Simulation summary

When MoPt2-type VPt₂ (010) (Immm) (film thickness 5.7 Å) is calculated with PBEsol, the γ_surf is 3.08 J/m².
We ran SevenNet-0 (machine-learned potential) on MgCd2Zn3O6 (P31m) and found that its V/N is 13.8 Å³ per atom.
We ran r2SCAN+rVV10 on BN (P6̄m2) and found that its V/N is 8.8 Å³ per atom. In the lab, BN (F-43m) shows a volume of 5.91 Å³/atom (diffraction).
We ran LDA on a freestanding sheet of Sb₃GaSe₄Te₂ (Cm) (1L) (remark: doubtful) and found that its CBM depth below vacuum is 4.69 eV.
We ran PBEsol on the (010) surface of TiPtSi2 (Pmn21) (11.2 Å film) and found that its γ_surf is 1.76 J/m².
We ran LDA on CeO₂ (I4₁/amd) and found that its calculated widest DOS gap near the Fermi level E_F is 1.766 eV and its calculated E_gap (HOMO-LUMO) is 1.766 eV. As measured, CeO2 (Fm-3m) has a band gap of 3.2 eV (approximate value).
When HgZn₂Se₃ (100) (Imm2) (film thickness 6.1 Å) is calculated with PBE+D3(BJ) (remark: doubtful: it includes the strain energy of another functional's geometry), the γ_surf is 0.48 J/m².
We ran LDA on a cobalt-on-copper substitution (CoCu) (site 1 of 2) in kesterite Cu₂ZnGeTe₄ (doped with 25% cobalt and biaxially strained by +0.8% in the (001) plane) (remark: doubtful: the moment doesn't fit the electron count, so bands are partly filled on this k-mesh) and found that its total magnetic moment per cell is 1.545 μB and its highest spin magnetic moment among all atomic sites is 1.213 μB.
When alpha-PbO2-type TiO₂ (100) (film thickness 9.1 Å) is calculated with PBEsol, the CBM depth below vacuum is 5.35 eV. In the lab, TiO2 (rutile, P42/mnm) shows an electron affinity of 4 eV (single crystal, vacuum-reduced n-type, derived using Au work function 4.9 eV, Au Schottky barrier height).
When Sc₆YGa₃N₁₀ (Amm2) is calculated with vdW-DF-C09 (remark: doubtful: it includes the strain energy of another functional's geometry), the formation energy per atom is -1.78 eV atom⁻¹.
We ran rVV10 on a freestanding sheet of Mo₂S₃Se (Cm) (2-layer-thick film) (remark: doubtful) and found that its E_vac − E_VBM is 5.79 eV.
We ran PBEsol on Ga₂AlBi₃ (100) (I4̄m2) (film thickness 6.7 Å) and found that its average DOS within approximately ±0.2 eV of the Fermi level is 0.184 states/eV per atom.
When the (110) surface of Na2BrF (P4/mmm) (8.4 Å film) is calculated with rSCAN, the CBM depth below vacuum is 1.77 eV.
We ran PBEsol on a (001)-cut slab of BaSi (thickness: approx. 10 Å) and found that its average DOS within approximately ±0.2 eV of the Fermi level is 0.761 states/eV per atom.
We ran PBE on In₂S₃ (0001) (R3̄c) (film thickness 11.9 Å) and found that its CBM depth below vacuum is 5.83 eV.
When a molybdenum-on-tantalum substitution (MoTa) (site 1 of 2) in LuScTa₂O₈ (P2) (sublattice concentration 1/4) is calculated with r2SCAN, the total magnetic moment per cell is 1 μB and the highest spin magnetic moment among all atomic sites is 0.827 μB.
When Ge substituting for Ta in Ba2RuTaO6 (Fm-3m) (1 in 4) is calculated with PBEsol, the a-axis length is 8.014 Å, the average nearest-neighbor distance at the 6-coordinate dopant site is 1.937 Å and the volumetric strain based on volume per atom is -1.281 %.
When VWTa₂Ge₂Si₆ (I4mm) is calculated with revTPSS, the average DOS within approximately ±0.4 eV of the Fermi level is 0.289 states/eV per atom.
We ran HSE06@PBE on rock-salt LiCl (Fm-3m) and found that its calculated band gap is 7.83 eV. Experiment gives it a band gap of 9.5 eV (NaCl structure, approximate value).
When InGaAs₂ (112̄0) (P3m1) (film thickness 4.1 Å) is calculated with r2SCAN0, the calculated minimum direct band gap is 3.317 eV. When Ga0.5In0.5As (alloy, F-43m) is measured, the band gap is 0.72 eV (polycrystal, 300 K, direct, n = 5e16 to 2.5e18 cm-3, photoconductivity).
We ran LAK on Ti substituting for Re in Re2Al (I4/mmm) (1 in 18) (remark: doubtful: it includes the strain energy of another functional's geometry) and found that its substitutional energy is -0.12 eV.
When InGaBAs₃ (112̄0) (P3m1) (film thickness 7.9 Å) is calculated with PBE, the average nearest-neighbor distance ⟨d_NN⟩ is 2.292 Å, the separation of the film's two opposite outermost atomic planes is 6.960 Å and the minimum atomic pair distance r_min is 2.043 Å.
When HfSnSe₄ (C2/m) is calculated with vdW-DF-C09, the calculated band gap is 0.30 eV.
We ran r2SCAN on TaWAl₁₀ (P312) and found that its a-axis length is 4.907 Å and its c-axis lattice parameter is 8.903 Å.